{"formula": "Pb3BiV3O12", "sg": "Cc", "xc": "PBE0", "calculated direct band gap [eV]": 4.71}
{"formula": "Pb2VO2(SeO3)2Cl", "sg": "#4", "xc": "optB88-vdW", "calculated direct band gap [eV]": 1.46}
{"formula": "Be2SiO4", "sg": "R-3", "xc": "LAK", "atomic volume [A^3/atom]": 8.9, "measured": "volume 8.82 Å³/atom (diffraction)"}
{"formula": "α-manganese sulfide", "sg": "#225", "xc": "PBE+U", "formation energy per atom [eV per atom]": -0.96, "measured": "formation enthalpy -214 kJ/mol, or -1.11 eV/atom (298 K, thermochemical tables)"}
{"formula": "iron manganese silicide (Fe2MnSi)", "sg": "#225", "xc": "PBE", "lattice parameter a [Å]": 5.589, "measured": "a = 5.663 Å (L21, 298 K)"}
{"formula": "D022 TaPd3", "sg": "I4/mmm", "xc": "RPBE", "net spin moment [μB per atom]": 0.00}
{"formula": "hcp cadmium", "xc": "rVV10", "aggregate shear modulus [GPa]": 7.75, "Young's modulus of a randomly oriented polycrystal [GPa]": 21.8, "orientation-averaged Poisson's ratio": 0.409, "elastic stiffness c11 [GPa]": 63.5, "elastic stiffness c12 [GPa]": 47.8, "elastic stiffness c13 [GPa]": 31.7, "measured": "shear modulus 24 GPa (hexagonal), Young's modulus 63 GPa (hcp, 293 K), Poisson's ratio 0.3 (293 K, isotropic solid), C11 116 GPa (hexagonal, single crystal, 298 K), C12 40.4 GPa, C13 39.9 GPa (single crystal, 300 K)"}
{"formula": "praseodymium dihydride", "sg": "#225", "xc": "RPBE", "formation energy per atom [eV per atom]": -0.53, "measured": "formation enthalpy -200 kJ/mol (single crystal, 298 K)"}
{"formula": "K2Mn(SO4)2·2H2O", "sg": "#2", "xc": "r²SCANh", "atomic volume [A^3/atom]": 11.8, "measured": "volume 11.94 Å³/atom (diffraction)"}
{"formula": "NaI", "sg": "Fm-3m", "xc": "rVV10", "atomic volume [A^3/atom]": 33.5, "measured": "volume 33.90 Å³/atom (diffraction)"}
{"formula": "CsCl-type cesium iodide", "sg": "#221", "case": "on the r2SCAN+rVV10 structure", "xc": "PBE0", "calculated energy band gap [eV]": 5.64, "measured": "band gap 6.14 eV (9 K, three-photon spectroscopy)"}
{"formula": "sodium iridate", "sg": "#12", "xc": "PBEsol", "atomic volume [A^3/atom]": 11.3}